GGA-PBEsol gives Ta4V2FeCo (P4/mmm) a magnetic moment of 0.04 μ_B/atom.
GGA-PBEsol predicts that Co3Pt3Cu (Cm, No. 8) ([001]–[010] shear strain: +6.75%) has a magnetic moment of 0.91 μ_B/atom.
optPBE-vdW predicts that MnB (I4_1/amd, No. 141) has a magnetic moment of 0.84 μ_B/atom. When MnB (Pnma) is measured, the saturation moment per atom is 0.96 μB.
BEEF-vdW gives HfPdCo (I4mm) a magnetic moment of 0.34 μ_B/atom.
PBE+U gives EuTi4Fe8 (I4/mmm, No. 139) a magnetic moment of 0.22 μ_B/atom.
GGA-PBEsol gives quaternary Heusler MnFeCoGa (biaxially strained by +0.75% in the (001) plane) a magnetic moment of 0.76 μ_B/atom. When unstrained MnFeCoGa (F-43m) is measured, the saturation moment per atom is 0.8 μB (5 K, SQUID magnetometry).
PBEsol+U predicts that Mg7MnO8 (P4/mmm, No. 123) (+1% uniaxial strain parallel to [110]) has a magnetic moment of 0.31 μ_B/atom.
OFR2 gives MnSi2 (Fm-3m, No. 225) a magnetic moment of 0.63 μ_B/atom.
r²SCAN gives LaNi7O12 (Im-3, No. 204) a magnetic moment of 0.35 μ_B/atom.
TASK predicts that CoPt (P-3m1) (on the lattice of CoNi) has a magnetic moment of 1.05 μ_B/atom. Measurements on unstrained CoPt (tetragonal, P4/mmm) find a saturation moment per atom of 1.18 μB.
optPBE-vdW gives GdMn2Si2 (I4/mmm, No. 139) a magnetic moment of 2.09 μ_B/atom. When it is measured, the saturation moment per atom is 0.9 μB (tetragonal ThCr2Si2-type, 5 K, vibrating sample magnetometry).
HISS gives Ta2TiVO8 (Cmmm) a magnetic moment of 0.25 μ_B/atom.
OFR2 predicts that Ag2TlFeS4 (I-4, No. 82) has a magnetic moment of 0.57 μ_B/atom.
HSE predicts that Cr3Hf2Ta3C8 (P2/m, No. 10) (uniaxial [001] strain of +4.5%, laterally clamped) has a magnetic moment of 0.47 μ_B/atom.
r²SCAN+rVV10 predicts that TiVPt2Se8 (P2/m) has a magnetic moment of 0.10 μ_B/atom.
optB88-vdW gives NbWMoCo5 (Amm2, No. 38) a magnetic moment of 0.09 μ_B/atom.